DFT results

- cotunnite HfO$_2$ (Pnma), Ag-on-Hf substitution, substituted fraction x = 1/8: rev-vdW-DF2 (remark: doubtful: it includes the strain energy of another functional's geometry) ΔE$_{sub}$ 12.63 eV
- ZnHfO$_3$ (R3c): r2SCAN meta-GGA (remark: doubtful) directional harmonic mean hole mass ⟨1/m$_h$*⟩⁻¹ 2.889 m₀
- (100)-oriented Zr$_2$TiSi$_2$ surface (P4/mbm), 10.2 Å slab: r2SCAN meta-GGA density of electronic states g(E) within roughly 0.2 eV on either side of the Fermi level 0.997 states/eV per atom
- hexagonal Sb2Te (P-3m1), Nb substituting for Sb (site 3 of 3), 1 in 24: r2SCAN+rVV10 unit cell dimension a 4.269 Å, lattice constant c 17.78 Å, mean distance between the dopant and its 3 nearest neighbours 2.780 Å, volume change per atom -2.040 %
- Ca2AuN (110) (Cmcm, orthorhombic), 3.4 Å film: r2SCAN meta-GGA electron affinity (EA) 1.90 eV
- B2 PdIn, Fe-on-Pd substitution, with 25% iron: HSE12 density of electronic states g(E) within roughly 0.4 eV on either side of the Fermi level 0.257 states/eV per atom, spin polarization near the Fermi level -9.30 %, net μ$_{spin}$ per cell 2.306 μB, largest local spin magnetic moment μ$_{spin}$ 3.018 μB
- (100)-oriented InAlSe$_2$ surface (C2/c), 12.0 Å slab: HISS electron affinity (EA) 5.15 eV
- Ta$_4$C$_2$SbAs (P-6m2), Ge-on-As substitution, substituted fraction x = 1/4: r2SCAN+D3(BJ)-ATM+SOC density of electronic states g(E) within roughly 0.4 eV on either side of the Fermi level 0.344 states/eV per atom
- CdHg$_2$SSe$_2$ (Cm), As-on-S substitution, substituted fraction x = 1/6: r2SCAN+D4 (remark: doubtful: it includes the strain energy of another functional's geometry) ΔE$_{sub}$ 1.87 eV
- VIrRhCo (P2/m): BEEF-vdW density of electronic states g(E) within roughly 0.4 eV on either side of the Fermi level 0.881 states/eV per atom
- NbGeAs (P4/nmm), (100) surface, 8.9 Å film: DFT-LDA (remark: doubtful: it includes the strain energy of another functional's geometry) surface formation energy 1.83 J/m²
- (11-20)-oriented LaAuCu$_2$ surface (R3m), 8.6 Å slab: r2SCAN meta-GGA work function 3.63 eV
- SrHfO$_3$ (R-3), neutral Hf interstitial, 30-atom supercell, elemental reference states: r2SCAN meta-GGA (remark: doubtful: two programs disagree under PBEsol) defect formation energy 4.11 eV
- (11-20)-oriented Cd$_4$SnS$_4$Se surface (R3m), 7.8 Å slab: HSE06 hybrid DFT electron affinity (EA) 4.08 eV
- (100)-oriented Li$_2$HgHF$_6$ surface (C2/m), 11.2 Å slab: DFT (PBEsol) E$_{vac}$ − E$_{VBM}$ 7.74 eV
- SnS$_2$, sheet: HSE06@PBE electron affinity (EA) 4.91 eV
- Pt$_5$AgSi (P4/mmm), neutral H interstitial, 28-atom supercell, elemental reference states: LAK (remark: doubtful: it includes the strain energy of another functional's geometry) defect formation energy 0.40 eV
- Zr3SSe5 (P31m): r2SCAN+D3(BJ) volume 25.1 Å^3/atom
- (001)-oriented Sc$_5$CN$_4$ surface (I4/m), 9.0 Å slab: HISS calculated band gap 0.00 eV
- (10-10)-oriented NaHoS$_2$ surface (R-3m), 4.5 Å slab: r2SCAN meta-GGA (remark: not the ground state; doubtful: the cell isn't fully relaxed) calculated band gap 0.00 eV
- stannite Cu2HgSiTe4 (I-42m), As substituting for Te, 1 in 16: r2SCAN meta-GGA unit cell dimension a 6.104 Å, lattice constant c 11.84 Å, mean distance between the dopant and its 4 nearest neighbours 2.413 Å, volume change per atom -1.581 %
- (100)-oriented Cs$_2$VF$_4$ surface (I4/mmm), 6.3 Å slab: DFT (PBEsol) (remark: not the ground state) work function 1.40 eV
- (10-11)-oriented Cu$_6$Zn surface (R-3), 8.5 Å slab: vdW-DF3-opt2 work function 4.58 eV
- (10-10)-oriented V$_2$ZnN surface (P6$_3$/mmc), 7.4 Å slab: r2SCAN meta-GGA mean nearest-neighbor separation 2.094 Å, z$_{max}$ − z$_{min}$ of the slab's atomic positions 6.600 Å, minimum distance between any two atoms 1.930 Å
- HfCu2Al (P63/mmc), Ge substituting for Al, 1 in 8: optB88-vdW (remark: doubtful: it includes the strain energy of another functional's geometry) ΔE$_{sub}$ 0.47 eV
- Ag$_4$SnSb (P4/mmm): HSE06 hybrid DFT (remark: doubtful: it includes the strain energy of another functional's geometry) E$_{form}$ 0.05 eV atom⁻¹
- (101)-oriented Hg$_2$SiS$_4$ surface (I-42m), 10.1 Å slab: HSE06 hybrid DFT calculated minimum direct band gap 3.110 eV
- ceria (CeO2) (Fm-3m), (111) surface, 12.5 Å film: HSE06 hybrid DFT E$_{vac}$ − E$_{VBM}$ 7.23 eV [measured: CeO2 (Fm-3m): ionisation energy = 7.55 eV (film, (111) face, photoelectron spectroscopy)]
- Fr$_2$Sb$_2$As (Fmmm): r2SCAN meta-GGA E$_{form}$ -0.47 eV atom⁻¹
- Mo$_3$W$_5$N$_8$ (C2/m): BEEF-vdW (remark: doubtful: it includes the strain energy of another functional's geometry) mixing energy relative to MoN and WN in the P63/mmc structure 0.367 meV atom⁻¹
- Ta5W2 (R-3m): PET-OMAD-S (machine-learned potential) Voigt–Reuss–Hill shear modulus 42.12 GPa, E$_{VRH}$ 118.1 GPa, elastic constant C$_{11}$ 255.0 GPa, elastic constant C$_{12}$ 176.0 GPa, elastic constant C$_{13}$ 166.6 GPa, elastic constant C$_{33}$ 271.8 GPa
- (110)-oriented La$_3$NOS$_2$ surface (C2/m), 7.8 Å slab: DFT (PBEsol) surface formation energy 1.09 J/m²